First-principles data

Formula  Space group  System  Functional  Remark  Result  observed
hcp Hf  -  at 4.5 gigapascals  LDA  -  lowest optical phonon frequency at Γ (imaginary shown as negative) 73.31 cm-1  -
TiMoSiC  P63mc  -  r2SCAN  -  atomic volume 12.7 Å³ per atom  -
α-LiAlO2  -  -  PBE  -  conduction-band effective mass 0.52 m_e  -
Au2Bi  Fd-3m, #227  -  rSCAN  doubtful: it includes the strain energy of another functional's geometry  heat of formation 0.02 eV atom⁻¹  -
antifluorite Na2Se  Fm-3m, #225  +3% [001] uniaxial strain  LDA  -  strain energy per atom 2.485 meV/atom; uniaxial stress σ (positive in tension) 1.253 GPa  -
KScO2  R-3m  -  PBEsol  -  atomic volume 13.5 Å³ per atom  -
Tl2SiF6  Fm-3m  -  PBEsol  without LO-TO splitting  highest Γ-point phonon frequency 704 cm-1  highest zone-centre phonon 690 cm⁻¹ (powder, ATR infrared spectroscopy)
zinc blende BP  F-43m, #216  +1.2% [111] uniaxial strain  GW (G₀W₀@PBEsol)  -  calculated smallest direct gap 4.104 eV  BP (F-43m): smallest direct gap 4.25 eV (film, photo- and electroreflectance)
ZnTe  -  (001) in-plane biaxial strain of -0.8%  PBE+D3(BJ)  without LO-TO splitting  highest Γ-point phonon frequency 200 cm-1  unstrained ZnTe (zinc blende, F-43m): highest zone-centre phonon 177 cm⁻¹ (single crystal, 300 K, off-resonance Raman)
Ag3Pd  Pm-3m, #221  -  PET-OMAD-S (machine-learned potential)  -  transverse wave speed cT in a polycrystalline solid 1.923 km/s; Debye temperature from elastic constants 255.5 K  -
Si2CSn  Fmm2, #42  +1% [001] uniaxial strain  rev-vdW-DF2  -  strain energy per atom 0.891 meV/atom; uniaxial stress σ (positive in tension) 1.495 GPa  -
SrMg2Sb2  P-3m1  -  PET-OMAD-S (machine-learned potential)  -  atomic volume 29.5 Å³ per atom  volume 29.96 Å³/atom (diffraction)